We ran MACE-MPA-0 (machine-learned potential) on Cr3WSb8 in P422 and found that its transverse speed of sound in a polycrystal is 2.022 km/s and its elastic Debye temperature is 242.8 K.
We ran DFT (r2SCAN) on InAl2P2As in Imm2 and found that its transverse speed of sound in a polycrystal is 3.420 km/s and its elastic Debye temperature is 399.4 K.
When ZrHf2N in Cmmm is calculated with DFT (PBEsol), the transverse speed of sound in a polycrystal is 2.546 km/s and the elastic Debye temperature is 327.5 K.
When RuTi3 in Immm is calculated with DFT (PBEsol), the transverse speed of sound in a polycrystal is 3.417 km/s and the elastic Debye temperature is 457.8 K.
We ran DFT (r2SCAN) on Nb2FeSr3O9 in P-3m1 and found that its transverse speed of sound in a polycrystal is 3.687 km/s and its elastic Debye temperature is 523.7 K.
When GaSc2Y3N6 in Cmmm is calculated with DFT (r2SCAN), the transverse speed of sound in a polycrystal is 4.848 km/s and the elastic Debye temperature is 678.8 K.
We ran DFT (PBEsol) on Pd2Si in R-3m and found that its transverse speed of sound in a polycrystal is 2.606 km/s and its elastic Debye temperature is 357.1 K. In the lab, Pd2Si (P-62m) shows a Debye temperature of 337 K (calorimetric, low-temperature specific heat).
We ran DFT (PBEsol) on YAcNa2Se4 in P2/m and found that its transverse speed of sound in a polycrystal is 2.077 km/s and its elastic Debye temperature is 227.8 K.
We ran DFT (PBEsol) on InBi2AsTa4O16 in P1 and found that its transverse speed of sound in a polycrystal is 2.672 km/s and its elastic Debye temperature is 378.6 K.
When Mn3Ti2Y in P4/mmm is calculated with DFT (PBEsol), the transverse speed of sound in a polycrystal is 2.831 km/s and the elastic Debye temperature is 383.5 K.
We ran DFT (PBEsol) on Ga4Re3MnSi4 in I4mm and found that its transverse speed of sound in a polycrystal is 3.777 km/s and its elastic Debye temperature is 525.4 K.
When Ga3BP4 in P-4m2 is calculated with DFT (PBEsol), the transverse speed of sound in a polycrystal is 3.970 km/s and the elastic Debye temperature is 502.4 K.
When Zn4SrBaO6 in C2/m is calculated with MACE-MPA-0+D3(BJ) (machine-learned potential), the transverse speed of sound in a polycrystal is 3.060 km/s and the elastic Debye temperature is 431.4 K.
When LaYV2O8 in I-4 is calculated with PET-OMAD-S (machine-learned potential), the transverse speed of sound in a polycrystal is 3.064 km/s and the elastic Debye temperature is 440.9 K.
When BiCuK2 in Cmcm is calculated with DFT (PBEsol), the transverse speed of sound in a polycrystal is 1.336 km/s and the elastic Debye temperature is 138.5 K.
We ran optPBE-vdW on CaAs2O6 in C2/m and found that its transverse speed of sound in a polycrystal is 2.708 km/s and its elastic Debye temperature is 362.8 K.
When Al2CdZnAs2O2 in P21 is calculated with PBEsol0, the transverse speed of sound in a polycrystal is 2.475 km/s and the elastic Debye temperature is 321.2 K.
We ran DFT (PBEsol) on Al5P2AsBi2 in C2 and found that its transverse speed of sound in a polycrystal is 2.708 km/s and its elastic Debye temperature is 307.6 K.
When PbSn2ZnSe4 in Cm is calculated with DFT (PBEsol), the transverse speed of sound in a polycrystal is 1.551 km/s and the elastic Debye temperature is 172.3 K.
We ran DFT (PBEsol) on In2CoY in Cmcm and found that its transverse speed of sound in a polycrystal is 2.120 km/s and its elastic Debye temperature is 261.2 K.
When Hf2GePtS8 in C2/m is calculated with DFT (PBEsol), the transverse speed of sound in a polycrystal is 2.225 km/s and the elastic Debye temperature is 267.4 K.
We ran MACE-MPA-0 (machine-learned potential) on Al2In3P3Sb2 in Imm2 and found that its transverse speed of sound in a polycrystal is 2.414 km/s and its elastic Debye temperature is 267.9 K.
We ran DFT (PBEsol) on RuAl2 in Pnma and found that its transverse speed of sound in a polycrystal is 3.766 km/s and its elastic Debye temperature is 520.9 K. When RuAl2 (orthorhombic TiSi2 type, Fddd) is measured, the Debye temperature is 520 K (ceramic, from elastic constants, ultrasonic pulse echo).
When MoV in Cmmm is calculated with DFT (r2SCAN), the transverse speed of sound in a polycrystal is 2.909 km/s and the elastic Debye temperature is 400.4 K.
When Cd2Ag4Si2SeS7 in Pm is calculated with PET-OMat-S (machine-learned potential), the transverse speed of sound in a polycrystal is 1.909 km/s and the elastic Debye temperature is 224.3 K.
We ran DFT (PBEsol) on InScCs2Te4 in C2 and found that its transverse speed of sound in a polycrystal is 1.118 km/s and its elastic Debye temperature is 106.8 K.
We ran hybrid DFT (HSE06) on Ti4Si3C in Pm-3m and found that its transverse speed of sound in a polycrystal is 3.987 km/s and its elastic Debye temperature is 542.0 K.
When Ba2Sr2CuPdO4Se2 in I-4m2 is calculated with DFT (PBEsol), the transverse speed of sound in a polycrystal is 2.332 km/s and the elastic Debye temperature is 290.3 K.
We ran PET-OMAD-S (machine-learned potential) on ScYS2 in P4/mmm and found that its transverse speed of sound in a polycrystal is 3.255 km/s and its elastic Debye temperature is 406.6 K.
We ran DFT (PBEsol) on Al2K2Se3Te in C2 and found that its transverse speed of sound in a polycrystal is 1.506 km/s and its elastic Debye temperature is 162.4 K.
When HgMg3O4 in C2/m is calculated with DFT (PBEsol), the transverse speed of sound in a polycrystal is 3.051 km/s and the elastic Debye temperature is 461.4 K.
We ran SevenNet-l3i5 (machine-learned potential) on LuAlNb2O8 in Cm and found that its transverse speed of sound in a polycrystal is 2.960 km/s and its elastic Debye temperature is 414.2 K.